Formula & Space group & Case & lab value & Theory & Remark & Result \\
\hline
orthorhombic W$_2$Au$_3$P$_5$ & No. 31 & - & - & r²SCAN+rVV10 & - & density ρ 11.73 g/cm³; energy relative to competing phases 101 meV/atom; cohesive energy (E$_{coh}$) 4.77 eV/atom; electronic density of states at the Fermi level N(E$_F$) 0.24 per eV per atom \\
V4MnFe2 & P4/mmm & double counting: fixed, bands: r2scan, kelvin: 600 & - & r²SCAN+DMFT at 600 K with a fixed double counting & - & proportion of states on the magnetic ions at the poorer edge of the DMFT band gap, defined as 0 if the gap is absent or set by a broad band 0.00 % \\
tetragonal Fe$_3$Co$_2$ & No. 139 & - & - & r2SCAN meta-GGA & - & magnetization M 2.47 μ_B/atom \\
triclinic Mn$_2$SiO$_5$ & No. 2 & - & - & r²SCAN+U & - & largest site-resolved magnetic moment 4.13 Bohr magnetons; μ_0M_s 0.00 T; energy by which FM order is favored over the best competing order -3 meV per magnetic atom \\
RbBF4 & Pnma & - & - & G₀W₀@r²SCAN, before the exciton & - & computed G0W0 band gap without excitonic effects 13.45 eV \\
AlHf3N5 & C2/m & - & - & r2SCAN meta-GGA & - & magnetization M 0.00 μ_B/atom \\
trigonal Nb$_4$Mn$_6$ZnAl & No. 164 & - & - & r2SCAN meta-GGA & - & lowest optical phonon frequency ω$_{opt}$(Γ) 113 1/cm; maximum phonon frequency ω$_{max}$ at the Gamma point (no NAC) 421 1/cm \\
V4O7 & P-1 & - & - & a test of r²SCAN+U's magnetic order (no splitting calculated) & not an altermagnet & HSE06 mean altermagnetic band splitting 0.000 eV \\
rhombohedral Cd$_3$Ni$_2$SnO$_7$ & No. 166 & start: HSE06 & - & DFT (HSE06) & - & bandgap of the HSE06 calculation used as input to G0W0 1.69 eV \\
tetragonal ZrFe$_2$Cu & No. 115 & - & - & r2SCAN meta-GGA & - & density ρ 7.82 g/cm³; energy relative to competing phases 26 meV/atom; cohesive energy (E$_{coh}$) 4.87 eV/atom; electronic density of states at the Fermi level N(E$_F$) 0.55 per eV per atom \\
cubic BeO(111) surface & No. 205 & - & - & r2SCAN meta-GGA & - & surface energy γ 0.35 J m⁻² \\
B20 CrSi & - & - & volume 12.33 Å³/atom (diffraction) & r2SCAN meta-GGA & - & volume 12.3 Å³/atom \\
rhombohedral NaAuF$_2$ & No. 166 & - & - & r2SCAN meta-GGA & - & modulus of rigidity 11 GPa; Young's modulus 32 GPa \\
ZrRh4Ir & P4/mmm & - & - & r2SCAN meta-GGA & - & density ρ 13.00 g/cm³; energy relative to competing phases 26 meV/atom; cohesive energy (E$_{coh}$) 6.25 eV/atom; electronic density of states at the Fermi level N(E$_F$) 0.74 per eV per atom \\
orthorhombic Y$_5$ThCo$_3$C$_6$ & No. 44 & - & - & r2SCAN meta-GGA & - & B$_0$ 117 GPa \\
tetragonal FeGa(101) surface & No. 123 & - & - & r2SCAN meta-GGA & - & surface energy γ 1.22 J m⁻² \\
WSbO5 & C2/c & - & - & r²SCAN+rVV10 & - & volume 12.6 Å³/atom \\
cubic FeGa$_4$ & No. 220 & - & - & r2SCAN meta-GGA & - & largest site-resolved magnetic moment 1.88 Bohr magnetons; μ_0M_s 0.26 T; spin polarization ratio at the Fermi energy (absolute value) 76 %; energy by which FM order is favored over the best competing order 83 meV per magnetic atom \\
tetragonal NbV$_5$Au$_2$ & No. 115 & - & - & r2SCAN meta-GGA & - & computed energy band gap 0.00 eV \\
hexagonal Mn$_5$Si$_3$C & No. 193 & - & - & r2SCAN meta-GGA & - & density ρ 6.04 g/cm³; energy relative to competing phases 91 meV/atom; cohesive energy (E$_{coh}$) 4.44 eV/atom; electronic density of states at the Fermi level N(E$_F$) 0.47 per eV per atom \\
Hf2Fe2Be15 & R-3m & - & - & r2SCAN meta-GGA & - & volume 9.6 Å³/atom \\
LiAlTiSe4 & I-4 & (213) surface & - & r2SCAN meta-GGA & - & surface energy γ 0.48 J m⁻² \\
Ti3Mn4AlH & Pmmm & - & - & GGA-PBEsol & - & volume 11.6 Å³/atom \\
LiCrVSe4 & Imma & - & - & r²SCAN+rVV10 & - & magnetization M 0.58 μ_B/atom \\
hexagonal Ti$_4$Mn$_2$SiC$_5$ & No. 194 & - & - & r2SCAN meta-GGA & - & largest site-resolved magnetic moment 1.93 Bohr magnetons; μ_0M_s 0.00 T; spin polarization ratio at the Fermi energy (absolute value) 0.00 %; energy by which FM order is favored over the best competing order -22 meV per magnetic atom \\
B20-type MnGe(100) surface & - & - & - & GGA-PBEsol & - & vacuum work function 4.41 eV \\
tetragonal Mo$_5$Ge$_3$ & No. 140 & no spin & - & r2SCAN meta-GGA & - & formation energy per atom -0.10 eV/atom \\
Tb2Zn3Ge5 & Pm & (001) surface & - & r2SCAN meta-GGA & - & surface energy γ 0.59 J m⁻² \\
monoclinic B$_2$As & No. 12 & - & - & diffusion Monte Carlo on cohesion (with LDA's fixed nodes, against r²SCAN+rVV10) & - & cohesive energy correction ΔE$_{coh}$ from diffusion quantum Monte Carlo -0.21 eV/atom \\
monoclinic Zr$_2$TiN$_2$ & No. 12 & - & - & r2SCAN meta-GGA & - & B$_0$ 203 GPa \\
tetragonal Ta$_{24}$Os$_5$Au$_3$(102) surface & No. 123 & - & - & r2SCAN meta-GGA & - & surface energy γ 2.60 J m⁻² \\
orthorhombic WReCo$_2$B$_2$ & No. 31 & double counting: fixed, bands: r2scan, kelvin: 600 & - & r²SCAN+DMFT at 600 K with a fixed double counting, paramagnetic & - & gap in the paramagnetic DMFT spectral function 0.0 eV; DMFT quasiparticle mass enhancement m*/m$_b$ 1.17; DMFT-calculated electronic heat capacity coefficient per f.u. 7.0 mJ/(mol K²); largest long-lived local moment along one axis in paramagnetic DMFT 0.08 Bohr magnetons; maximum instantaneous local moment along a single axis (DMFT) 1.39 Bohr magnetons \\